{"compound": "Pb3CdSnS5", "space_group": "R3m", "system": "uniaxially strained by +1% along [0001]", "method": "HSE06 hybrid DFT", "volume [Å³/atom]": 24.9}
{"compound": "Ga2AlN3", "space_group": "C2221", "method": "DFT (PBEsol)", "volume [Å³/atom]": 11.1}
{"compound": "Mo6RuNi", "space_group": "Pm-3", "method": "DFT (PBEsol)", "volume [Å³/atom]": 14.6}
{"compound": "Cd3SeTe2", "space_group": "I-4m2", "method": "PET-MAD-S 1.6+D3(BJ) (machine-learned potential)", "volume [Å³/atom]": 32.4}
{"compound": "Rb2In2PbSn", "space_group": "P4mm", "method": "r2SCAN meta-GGA", "volume [Å³/atom]": 36.6}
{"compound": "Hf3Co6Al2In", "space_group": "Immm", "method": "HSE06 hybrid DFT", "remark": "doubtful", "volume [Å³/atom]": 15.3}
{"compound": "CoAl3", "space_group": "Cmcm", "method": "DFT (PBEsol)", "volume [Å³/atom]": 13.5}
{"compound": "Fr2BaCl4", "space_group": "I4/mmm", "method": "HISS", "volume [Å³/atom]": 45.2}
{"compound": "Cd3STe2", "space_group": "Imm2", "system": "biaxially strained by -1% in the (001) plane", "method": "Stillinger-Weber (force field)", "volume [Å³/atom]": 30.3}
{"compound": "PbMg4Te2Se3", "space_group": "Cm", "method": "DFT (PBEsol)", "volume [Å³/atom]": 30.6}
{"compound": "HfPtSSe3", "space_group": "Pm", "method": "r²SCAN+D3(BJ)", "volume [Å³/atom]": 22.4}
{"compound": "BaMgPd2Zn2", "space_group": "P-3m1", "method": "WC", "volume [Å³/atom]": 20.9}
{"compound": "Si4GeC3", "space_group": "P-43m", "method": "HSE06 hybrid DFT", "volume [Å³/atom]": 12.6}
{"compound": "CuSn2GaO4", "space_group": "C2/m", "method": "optB88-vdW", "volume [Å³/atom]": 15.0}
{"compound": "Li4HgP2", "space_group": "R-3m", "method": "GAM", "volume [Å³/atom]": 19.6}
{"compound": "Zr2AuCu", "space_group": "Cmmm", "method": "HSE03", "volume [Å³/atom]": 18.7}
{"compound": "PdSe", "space_group": "P42/mmc", "system": "at 1.5 GPa", "method": "HSE06 hybrid DFT", "volume [Å³/atom]": 21.5, "expt.": "PdSe (P42/mbc) at ambient pressure: volume = 19.50 Å³/atom (153 K, diffraction)"}
{"compound": "LiAgGa2Se4", "space_group": "I-42m", "method": "BEEF-vdW", "volume [Å³/atom]": 25.1}
{"compound": "MgZr3N", "space_group": "Pmmm", "system": "biaxially strained by -1.2% in the (100) plane", "method": "DFT (PBEsol)", "volume [Å³/atom]": 18.3}
{"compound": "KTlS", "space_group": "P21/m", "method": "HSE06 hybrid DFT", "volume [Å³/atom]": 32.5}
{"compound": "MgScInGa", "space_group": "Pmmm", "method": "r2SCAN meta-GGA", "volume [Å³/atom]": 19.9}
{"compound": "AlVO4", "space_group": "F-43m", "system": "biaxially strained by +2% in the (001) plane", "method": "r²SCAN-L", "volume [Å³/atom]": 21.2}
{"compound": "Dy2AsO2", "space_group": "I4/mmm", "method": "DFT (PBEsol)", "volume [Å³/atom]": 17.2}
{"compound": "LaAuZnSb2", "space_group": "P3m1", "method": "AM05", "volume [Å³/atom]": 27.4}